First-principles data

With r²SCAN+D3(BJ), we obtain for monoclinic niobium tetrachloride (C2/m, no. 12) a calculated density of 3.217 g/cc, a mean nearest-neighbor separation of 2.374 Å, a unit cell dimension a of 11.73 Å, a b lattice parameter of 6.796 Å, a unit cell dimension c of 8.155 Å and a conventional unit cell angle β of 131.8 °. Measurements on NbCl4 (C2/m) find a density of 3.2 g/cm³ (monoclinic, 298 K) and b = 6.823 Å (X-ray diffraction, on the paper's own axes).
With MACE-MPA-0 (machine-learned potential), we obtain for Mg2Al3B10 (P6/mmm) a VRH shear modulus G of 96.05 GPa, an aggregate Young's modulus Y (VRH) of 252.3 GPa, an elastic tensor component C11 of 442.4 GPa, an elastic tensor component C12 of 145.3 GPa, an elastic tensor component C13 of 108.8 GPa and an elastic tensor component C33 of 419.6 GPa.